[MACE-MPA-0 (machine-learned potential)] germanium(IV) selenide (space group Fdd2): compression modulus = 18 GPa
[DFT-r2SCAN] zircon-type ytterbium orthoarsenate: volume per atom = 12.5 Å3/atom; vs experiment: volume 12.64 Å³/atom (293 K, diffraction)
[r2SCAN+SOC] Sc₄AgCu₂Zn (space group R-3m), neutral point defect V_Ag, 32-atom cell, from the pure elements: E_f = 1.16 eV
[TM] Sc₂Mo₂Cr₇Co (space group Pm), far pair (remark: doubtful: it includes the strain energy of another functional's geometry): pair interaction energy (negative = attractive) = -0.123 eV
[HSE12s] ordered W₀.₆₂₅Mo₀.₃₇₅(110) slab (space group P4/mmm), 4.4 Å film: calculated bandgap energy = 0.00 eV
[DFT-PBEsol] Ti2Rh9Zn (space group P4/mmm), neutral Ti-on-Zn antisite, 48-atom cell, from the pure elements: E_f = -2.19 eV
[rVV10] IrRh₂Zn(100) slab (space group I-4m2), 7.6 Å film: calculated bandgap energy = 0.00 eV
[DFT-HSE06] PtCu₂(10-10) slab (space group P-3m1), 9.2 Å film: near-Fermi-level density of states (DOS, window half-width ≈ 0.2 eV) = 0.316 states/eV per atom